formula  space group  case  experimental value  functional  cell volume per atom [Å³/atom]
1T-TiTe2  P-3m1  -  volume 26.76 Å³/atom (diffraction)  rVV10  28.0
ordered Mg0.75Zn0.25O  Pm-3m, #221  at 5 GPa  -  PET-OMat-S+D3(BJ) (machine-learned potential)  9.2
CrB-type YGe  Cmcm, #63  +0.8% biaxial strain in the (001) plane  -  GGA-PBEsol  22.3
TiMo3S6Te2  P3m1  +1.5% biaxial strain in the (0001) plane  -  r²SCAN+D3(BJ)  20.4
TiNb4AlC2  P-6m2, #187  -  -  GGA-PBEsol  14.6
Sc6O  P-31m, #162  -4.5% uniaxial strain along [0001]  -  r²SCAN-L  20.2
Bi2OTe2  C2/m  -  -  HSE06+D3(BJ)  26.9
In2Ga2S3Se  P3m1  -  -  LDA  23.6